Calculated properties

Calculations on RbAuC2 [P4/mmm] (-1.5% uniaxial deformation along [001]) with rMGGAC yield a calculated smallest valence-to-conduction band gap at the same k-point of 2.378 eV.

Calculations on KHF2 [R-3m] with HSE06 yield a calculated smallest valence-to-conduction band gap at the same k-point of 8.737 eV.

Calculations on Cd5SeTe4 [R3m] (on the lattice of Hg5SeTe4) with HSE06 yield a calculated smallest valence-to-conduction band gap at the same k-point of 1.215 eV. In the lab, unstrained Cd5SeTe4 (alloy, F-43m) shows a band gap of 1.43 eV (photoluminescence).

Calculations on Zn2Mn2S3Te [Pm] with HSE06 yield a calculated smallest valence-to-conduction band gap at the same k-point of 1.208 eV and a highest spin moment of any atom of 4.429 Bohr magnetons.

With HSE06, we obtain for BaAu2SnS2Se2 [C2] a calculated smallest valence-to-conduction band gap at the same k-point of 1.354 eV.

Calculations on Ge2ZnS2Te [P3m1] (lattice fixed to that of Ge2SnS2Te) with HSE06 yield a calculated smallest valence-to-conduction band gap at the same k-point of 0.859 eV.

With PBE0, we obtain for CF5NS2 [P-1] (at a pressure of 3 GPa) a calculated smallest valence-to-conduction band gap at the same k-point of 5.135 eV.

With HSE06, we obtain for GaAl5P5As [Cm] (-1% biaxial strain in the (001) plane) a calculated smallest valence-to-conduction band gap at the same k-point of 2.429 eV.

With RS-DDH, we obtain for MgSc2GeN4 [I-42m] (lattice fixed to that of MgSc2SiN4) a calculated smallest valence-to-conduction band gap at the same k-point of 4.647 eV.

Calculations on MgZn3S2Se2 [R3m] with r2SCAN yield a calculated smallest valence-to-conduction band gap at the same k-point of 2.164 eV.

Calculations on AlBiO4 [Cmcm] with GW (G0W0 from HSE06) yield a calculated smallest valence-to-conduction band gap at the same k-point of 2.513 eV.

With PBEsol, we obtain for InAlSTe [Pm] ((001)-plane biaxial strain: -0.5%) a calculated smallest valence-to-conduction band gap at the same k-point of 1.327 eV.

Calculations on Sc2Se3 [P-3m1] with r2SCAN+D3(BJ) yield a calculated smallest valence-to-conduction band gap at the same k-point of 2.176 eV. In experiments on Sc2Se3 (Fddd), the band gap is 2.13 eV.

With DD-RSH-CAM, we obtain for ScAl5N6 [P-4m2] ((110)-plane biaxial strain: -1.6%) a calculated smallest valence-to-conduction band gap at the same k-point of 4.730 eV.

With LDA, we obtain for In4C2SSe [I-4] a calculated smallest valence-to-conduction band gap at the same k-point of 0.550 eV.

With HSE06, we obtain for ZnReO3 [R-3] (on the lattice of ZnMnO3) a calculated smallest valence-to-conduction band gap at the same k-point of 0.475 eV.

Calculations on Cs2ZrCl6 [P-3m1] (+0.5% uniaxial deformation along [1-100]) with HSE12+SOC yield a calculated smallest valence-to-conduction band gap at the same k-point of 5.511 eV, an E(ε) − E(0) of 0.048 meV/atom and a uniaxial stress σ (positive in tension) of 0.094 GPa. Measurements on Cs2ZrCl6 (Fm-3m) find an optical gap of 4.77 eV (nanostructure, UV-visible absorption onset).

With HSE06, we obtain for GeSi4 [Imma] a calculated smallest valence-to-conduction band gap at the same k-point of 1.066 eV.

Calculations on CaBi2S4 [R-3m] with M05 yield a calculated smallest valence-to-conduction band gap at the same k-point of 2.891 eV.

Calculations on InGa3Al2Sb6 [Pmm2] with HSE06 yield a calculated smallest valence-to-conduction band gap at the same k-point of 0.910 eV.

With HSE06, we obtain for TiSi3C4 [P3m1] (at a pressure of 5 GPa) a calculated smallest valence-to-conduction band gap at the same k-point of 2.171 eV.

Calculations on CsK2Cu3As2 [R-3m] (at 2 GPa) with B3LYP yield a calculated smallest valence-to-conduction band gap at the same k-point of 2.581 eV.

Calculations on InAlBSb3 [Pmn21] with B1WC yield a calculated smallest valence-to-conduction band gap at the same k-point of 0.961 eV.

Calculations on Sn2SeS3 [R-3m] ((0001)-plane biaxial strain: +1.2%) with HSE06 yield a calculated smallest valence-to-conduction band gap at the same k-point of 1.554 eV.